{"compound": "PtMoZrHf", "space_group": "P4mm", "method": "TPSS", "atomic volume [A^3/atom]": 18.1}
{"compound": "SbSeCl", "space_group": "C2/m", "system": "under biaxial strain of +3% in the (100) plane", "method": "r2SCAN+rVV10", "atomic volume [A^3/atom]": 28.4}
{"compound": "Ga5RuHf", "space_group": "P4/mmm", "method": "WC", "atomic volume [A^3/atom]": 16.7}
{"compound": "TiRh2Ge2", "space_group": "I4/mmm", "system": "+2% biaxial strain in the (001) plane", "method": "r2SCAN", "atomic volume [A^3/atom]": 16.2}
{"compound": "ZnSc2Nb3", "space_group": "P4/mmm", "method": "r2SCAN", "atomic volume [A^3/atom]": 18.8}
{"compound": "Cr3PtN", "space_group": "Pm-3m", "method": "HSE06", "atomic volume [A^3/atom]": 10.9}
{"compound": "K2CdGeS4", "space_group": "C2", "method": "WC", "atomic volume [A^3/atom]": 26.4}
{"compound": "CdCN2", "space_group": "I-42d", "system": "+1.5% biaxial strain in the (100) plane", "measured": "unstrained CdCN2 (R-3m): volume = 13.10 Å³/atom (diffraction)", "method": "r2SCAN", "atomic volume [A^3/atom]": 16.6}
{"compound": "GaInCdSiO6", "space_group": "R3", "method": "HSE06", "atomic volume [A^3/atom]": 10.7}
{"compound": "WGeSi", "space_group": "Cmmm", "method": "LDA", "atomic volume [A^3/atom]": 13.9}
{"compound": "AuAg5", "space_group": "Pmmm", "method": "PBEsol", "atomic volume [A^3/atom]": 16.7}
{"compound": "Zn4AuCuLa2Ge2", "space_group": "Amm2", "method": "PBEsol", "atomic volume [A^3/atom]": 18.9}
{"compound": "Nb3B4", "space_group": "Immm", "system": "under biaxial strain of -0.8% in the (100) plane", "measured": "unstrained Nb3B4 (Immm): volume = 10.97 Å³/atom (diffraction)", "method": "PBEsol", "atomic volume [A^3/atom]": 10.2}
{"compound": "CdPb3SSe3", "space_group": "Imm2", "system": "under biaxial strain of -0.5% in the (001) plane", "method": "r2SCAN+rVV10", "atomic volume [A^3/atom]": 26.7}
{"compound": "PtPd2RuGe2", "space_group": "P-4m2", "method": "SevenNet-l3i5 (machine-learned potential)", "atomic volume [A^3/atom]": 15.9}
{"compound": "Ba3OTe2", "space_group": "P-3m1", "method": "PBEsol", "atomic volume [A^3/atom]": 33.5}
{"compound": "ZnCu2CdBa", "space_group": "I-4m2", "method": "r2SCAN+SOC", "atomic volume [A^3/atom]": 21.7}
{"compound": "CsLiZrF6", "space_group": "P312", "method": "LDA", "atomic volume [A^3/atom]": 17.0}
{"compound": "TiWHf2Si4", "space_group": "Pmm2", "method": "BEEF-vdW", "atomic volume [A^3/atom]": 16.4}
{"compound": "Mo2SiGe3", "space_group": "Amm2", "method": "WC", "atomic volume [A^3/atom]": 14.5}
{"compound": "Sn3Ge2Si3", "space_group": "P3m1", "system": "P = 1.5 GPa", "method": "GFN1-xTB (tight binding)", "atomic volume [A^3/atom]": 25.7}
{"compound": "Li3Tl2Br5", "space_group": "C2/m", "system": "-0.5% biaxial strain in the (001) plane", "method": "MACE-MPA-0 (machine-learned potential)", "atomic volume [A^3/atom]": 29.1}
{"compound": "AgCa2LiBr6", "space_group": "R3", "method": "AM05", "atomic volume [A^3/atom]": 28.6}
{"compound": "HfCdO3", "space_group": "R-3", "method": "PET-OMAD-S (machine-learned potential)", "atomic volume [A^3/atom]": 13.0}
{"compound": "Ga2SiSe", "space_group": "I-42d", "method": "SevenNet-l3i5 (machine-learned potential)", "atomic volume [A^3/atom]": 24.7}
{"compound": "LiCsGeF6", "space_group": "P312", "system": "under biaxial strain of -3% in the (0001) plane", "method": "PBEsol", "atomic volume [A^3/atom]": 16.1}
{"compound": "AlGaScN3", "space_group": "I4mm", "system": "under biaxial strain of +1.5% in the (110) plane", "method": "HSE06", "atomic volume [A^3/atom]": 10.0}
{"compound": "SnGeSi4", "space_group": "Cm", "method": "PBEsol", "remark": "doubtful: it relaxed to a cell whose proportions differ from the given one's by over 8%", "atomic volume [A^3/atom]": 22.5}
{"compound": "AlZr4B7", "space_group": "P-6m2", "method": "HSE06", "atomic volume [A^3/atom]": 11.1}
{"compound": "Rh2HgO4", "space_group": "Fd-3m", "method": "PET-MAD-S 1.6 (machine-learned potential)", "atomic volume [A^3/atom]": 12.5}
{"compound": "TiMoSe2Te2", "space_group": "P2/m", "method": "r2SCAN+rVV10", "atomic volume [A^3/atom]": 23.9}
{"compound": "Pd2Ni3Sn2", "space_group": "R-3m", "method": "r2SCAN", "atomic volume [A^3/atom]": 14.6}